With r²SCAN, we obtain for Ag$_8$Cu$_8$Hg$_8$Ge$_7$VS$_{32}$ (I-4) an atomic volume of 21.4 Å3/atom. With r²SCAN, we obtain for La$_2$PdCu$_5$ (P2$_1$/m) a bulk modulus of 88 GPa. With r²SCAN, we obtain for Pt$_8$AuSn$_7$S$_8$ (P1) a G of 53 GPa and a Young's modulus (Y) of 140 GPa. With r2SCAN+rVV10, we obtain for BaIn (P6$_3$/mmc) (remark: the magnetic order is undecided) a net magnetic moment μ of 0.00 μ_B/atom. Calculations on Ag$_2$Pt$_3$IrSe$_8$ (R-3m) with r2SCAN+rVV10 yield an atomic volume of 21.7 Å3/atom. Calculations on the (110) surface of Sr2Pd2In (C2/c) with r²SCAN yield an E$_{surf}$ of 0.74 J/m2. With r²SCAN, we obtain for H at an interstitial site in SrMg$_4$Zn (Pmma) an interstitial hydrogen binding energy of 0.40 eV, a lattice volume expansion due to a single hydrogen interstitial of -1.4 Å3 and a M$_{tot}$(host cell + one H atom) − M$_{tot}$(host cell) of 0.00 μ_B. With r²SCAN, we obtain for Pd2As (P-62m) a net magnetic moment μ of 0.00 μ_B/atom. With r2SCAN+rVV10, we obtain for Ag16Hg7Sn8TaSe32 (Cm) a density of 6.40 g/cc, an energy above the lowest-energy combination of other phases of 52 meV per atom, an energy of cohesion of 3.05 eV atom⁻¹ and a Fermi-level density of states of 0.00 per eV per atom. With r²SCAN, we obtain for the (10-14) face of Ta$_2$Nb$_2$C$_3$ (R-3m) an E$_{surf}$ of 2.65 J/m2. Calculations on La$_2$Ni$_2$In (P4/mbm) with r²SCAN yield a density of 7.51 g/cc, an energy above the lowest-energy combination of other phases of 16 meV per atom, an energy of cohesion of 4.35 eV atom⁻¹ and a Fermi-level density of states of 0.68 per eV per atom. Calculations on Mn$_2$RhTe$_6$ (C2/m) with r2SCAN+rVV10 yield a density of 7.05 g/cc, an energy above the lowest-energy combination of other phases of 24 meV per atom, an energy of cohesion of 3.50 eV atom⁻¹ and a Fermi-level density of states of 0.40 per eV per atom. Calculations on Sr$_2$GaGeP (P2$_1$/m) with HSE yield an atomic volume of 28.6 Å3/atom. Calculations on the (210) face of NbNiAs (Pnma) with r²SCAN yield an oxygen adsorption energy calculated with the r²SCAN functional of -0.85 eV, a nitrogen adsorption energy calculated with the r²SCAN functional of -0.52 eV and an E$_{ads}$(N) − E$_{ads}$(O) (r2SCAN) of 0.322 eV. Calculations on PrGd7Ga8O24 (Cm) with r²SCAN (remark: 4f moments left out; the magnetic order is undecided) yield a net magnetic moment μ of 0.17 μ_B/atom. With HSE, we obtain for olivine-type NaHoGeO$_4$ (remark: 4f levels left out) a calculated energy band gap of 5.51 eV. Calculations on Rh18B11 (P1) with r²SCAN yield an E$_{ads}$ of CO (r2SCAN) of -2.271 eV. With r²SCAN, we obtain for the (001) surface of Zr3W(P2O7)4 (P1) an E$_{surf}$ of 0.88 J/m2. With r²SCAN, we obtain for NaCaIrH$_6$ (F-43m) an E$_b$ (hydrogenic donor) of 147.96 meV, an orbit radius of a donor electron in the hydrogenic model of 6.3 angstrom and an ε$_{static}$ (point-charge screening) of 8.2. With revTPSS, we obtain for Sc3C4 (P4/mnc) a net magnetic moment μ of 0.00 μ_B/atom. With HSE, we obtain for NaBaBO$_3$ (C2/m) a calculated energy band gap of 5.53 eV. With r²SCAN, we obtain for Cu$_2$HgGeTe$_2$S$_2$ (Fmm2) a net magnetic moment μ of 0.00 μ_B/atom. With r2SCAN+rVV10, we obtain for Cs-I (NSP calculation) a density of 1.88 g/cc, an energy of cohesion of 0.78 eV atom⁻¹ and a Fermi-level density of states of 1.203 per eV per atom. In experiments on Cs (Im-3m), the cohesive energy is 76 kJ/mol (atomisation enthalpy). In experiments on Cs (bcc, Im-3m), the density is 1.91 g/cm³. With r²SCAN, we obtain for F at an interstitial site in IrZn$_{15}$ (P-6m2) an interstitial fluorine binding energy of 2.04 eV, a lattice volume expansion due to a single fluorine interstitial of 15.7 Å3 and a M$_{tot}$(host cell + one F atom) − M$_{tot}$(host cell) of 0.00 μ_B. Calculations on Nb$_3$B$_4$ (Immm) with r²SCAN yield an atomic volume of 10.5 Å3/atom. Experiment gives it a volume of 10.97 Å³/atom (diffraction). Calculations on BiCuP$_2$Te$_6$ (R-3) with r2SCAN+rVV10 yield a formation energy from the elements of 0.01 eV atom⁻¹. With r2SCAN+rVV10, for its lowest face, we obtain for Cs$_3$Pd$_2$Hg$_7$ (I4/mmm) a γ$_s$ of 0.19 J/m2 and an electron work function of 2.47 eV. With r²SCAN, we obtain for SnSi$_{29}$N$_{40}$ (Pm) a G of 125 GPa and a Young's modulus (Y) of 321 GPa. With r²SCAN, we obtain for a single rhodium impurity atom in Co$_3$Ir$_5$ (C2/c) an enthalpy of solution of Rh of -0.08 eV, an enthalpy of solution of Rh at saturation of 0.03 eV and a ΔV$_{rel}$(Rh) of -0.5 Å3. With r²SCAN, we obtain for the (102) face of Sm$_2$Pd$_5$Cu$_5$ (Pmmm) an E$_{surf}$ of 1.62 J/m2. With r²SCAN, we obtain for CaFe2O4-type NaRh$_2$O$_4$ an atomic volume of 10.5 Å3/atom. In the lab, it shows a volume of 10.51 Å³/atom (diffraction). With r²SCAN, we obtain for ErTiO3Cl (C2/m) an atomic volume of 14.6 Å3/atom.